First-principles data

According to r²SCAN, CoV₅ (Cmmm, #65) (biaxially strained by +1.5% in the (001) plane) has a calculated band gap of 0.00 eV. At the HSE level, Nb7Pt (R-3m) shows a calculated band gap of 0.00 eV. When NbSn2 (Fddd) is measured, the band gap is 0 eV (a metal, no gap). At the DFT-LDA level, NbSn2 (Fddd) shows a calculated band gap of 0.00 eV. According to optPBE-vdW, Zr₂₇O₄₉ (P3m1, #156) (+1.6% biaxial strain in (112̄0), no Poisson relaxation) (remark: doubtful: the cells may differ in a second way, such as a distortion that only some of them made, so their differences needn't come from the stated change) has a calculated band gap of 0.00 eV. At the PBEsol0 level, inverse perovskite Sr₃GeO (Pnma, #62) (-1.2% [010] uniaxial strain) (remark: doubtful: the k-mesh, or the interpolation on it, may be too coarse) shows a calculated band gap of 1.35 eV. According to HISS, Pt₄MgCa₂Ge₃ (P4̄m2, #115) (-3% biaxial strain in (110), no Poisson relaxation) has a calculated band gap of 0.00 eV. According to BEEF-vdW, Pt₇PdW₂Mo₂ (Pmm2, #25) (biaxially strained by +1.5% in the (001) plane) has a calculated band gap of 0.00 eV. According to HSE, Pt₅ScAs (P4/mmm, #123) (lattice fixed to that of ScPt₅P) has a calculated band gap of 0.00 eV.